DFT results

## quartz (SiO₂) [P3₂21, no. 154]
DFT-PBE results
calculated band gap: 5.72 eV
expt.: band gap 9.0 eV (quartz, approximate)

## Sn₄S₆TeSe [Pm, no. 6]
PET-OMAD-S (machine-learned potential) results
remark: doubtful: it includes the strain energy of another functional's geometry
energy of mixing from Sn2S3Se and Sn2S3Te in the Pmc21 structure: 0.277 meV/atom

## PdNiAl₃ (112̄0) surface [P3m1, no. 156], film 8.1 angstroms in thickness
DFT-PBE results
density of states within about 0.2 eV of the Fermi level: 0.384 states/eV per atom

## In₂Ga₆Se₅S₃ [P3m1, no. 156]
MACE-MPA-0+D3(BJ) (machine-learned potential) results
formation energy: -0.59 eV per atom

## LaOH [P4/nmm, no. 129]
DFT-PBE results
lattice constant a: 8.095 Å
lattice constant c: 5.725 Å
expt.: a = 8.076, c = 5.726 Å (synchrotron X-ray powder diffraction)

## ZrGeO₄ [P2₁/c, no. 14]
vdW-DF-cx results
mean electron effective mass: 0.58 electron masses

## CoNiSi₄ [P4/mmm, no. 123], point defect Au_Ni, sublattice concentration 1/4
DFT-PBEsol results
density of states within about 0.4 eV of the Fermi level: 0.186 states/eV per atom

## Re₂C [P6₃/mmc, no. 194], neutral point defect V_Re, supercell of 24 atoms, under carbon-rich conditions
DFT-r2SCAN results
formation energy: 4.57 eV

## Pb₃ZrTi₂O₉ [P4mm, no. 99], neutral point defect V_O (site 4 of 6), 30 atoms per supercell, pure elements as reference
DFT (LDA) results
remark: doubtful: it includes the strain energy of another functional's geometry
formation energy: 5.57 eV

## Ta₂AsP, slab model of the (010) surface, ~8 Å slab cut parallel to the {100} planes of the tetragonal parent structure
rev-vdW-DF2 results
density of states within about 0.2 eV of the Fermi level: 0.632 states/eV per atom

## TiPtSe₃Te, 2D sheet
DFT-PBEsol results
remark: doubtful
work function: 4.45 eV

## 2H-SnS₂, 2D sheet, 2 ML
PBE+D3(BJ) results
electron affinity: 5.20 eV
expt.: SnS2 (P-3m1): electron affinity 4.16 eV (single crystal, 300 K, slight surface contamination, possible band bending, XPS and IPES)

## In₂TaVO₈ [Amm2, no. 38]
AM05 results
remark: doubtful: it includes the strain energy of another functional's geometry
energy of mixing from InVO4 and InTaO4 in the Cmcm structure: 7.760 meV/atom

## YSc2InN4 [R3m], neutral Y vacancy, 32-atom cell, from the pure elements
PET-OMat-S+D3(BJ) (machine-learned potential) results
formation energy: 8.44 eV

## gamma-AlH₃
DFT-PBE results
calculated band gap: 3.21 eV
expt.: AlH3 (R-3c): optical gap 3.72 eV (powder, UV-vis diffuse reflectance absorption edge)

## Nb₂WCN₂ (112̄0) surface [P3m1, no. 156], film 4.4 angstroms in thickness
DFT-r2SCAN results
density of states within about 0.2 eV of the Fermi level: 0.661 states/eV per atom

## HgZnTe₂ [P6₃mc, no. 186], neutral point defect Zn_Hg, 32 atoms per supercell, pure elements as reference
DFT-PBEsol results
formation energy: -0.54 eV

## TiO2-II [Pbcn]
DFT (LDA) results
lattice constant a: 4.505 Å
lattice constant b: 5.446 Å
lattice constant c: 4.853 Å
density: 4.455 g/cm³
mean distance to the nearest neighbour: 1.863 Å
shortest distance between two atoms: 1.863 Å
expt.: a = 4.531, b = 5.501, c = 4.906 Å (powder, on the paper's own axes), density 4.37 g/cm³ (srilankite)

## NaTl (110) surface [Pm3̄m, no. 221], film 8.1 angstroms in thickness
PBE+D3(BJ) results
remark: doubtful: it includes the strain energy of another functional's geometry
surface energy: 0.51 J/m²

## B20 NiSi (001) surface, film 9.0 angstroms in thickness
DFT-r2SCAN results
surface energy: 0.90 J/m²

## Sc₂In₂AlN₅ [C2/m, no. 12]
DFT-r2SCAN results
calculated widest gap near the Fermi level: 1.962 eV
calculated gap between filled and empty levels: 1.962 eV

## Si₂CGe (110) surface [Pmn2₁, no. 31], film 9.2 angstroms in thickness
DFT-PBEsol results
mean distance to the nearest neighbour: 2.006 Å
distance between the film's outermost nuclei: 7.741 Å
shortest distance between two atoms: 1.771 Å

## rocksalt KCl, point defect Cu_K, sublattice concentration 1/16
DFT-PBEsol results
calculated widest gap near the Fermi level: 2.182 eV
calculated gap between filled and empty levels: 2.182 eV
expt.: undoped KCl (Fm-3m): band gap 8.7 eV

## MgSiTe3 [R3m], sheet, 1 layer
rVV10 results
cleavage energy: 0.39 J/m²